Computed values

DFT (LDA) run on tetragonal RuCoSi4 (P4/mmm) finished: mean atomic volume = 13.4 Å³ per atom
DFT-PBEsol run on delafossite AgInO2 finished: mean atomic volume = 14.7 Å³ per atom; vs experimental value: volume = 14.63 Å³/atom (diffraction)
DFT-PBEsol run on trigonal HfTiVN3 (P3m1) finished: mean atomic volume = 9.7 Å³ per atom
PBEsol+U run on tetragonal TaNbO5 (I4mm) finished: mean atomic volume = 18.8 Å³ per atom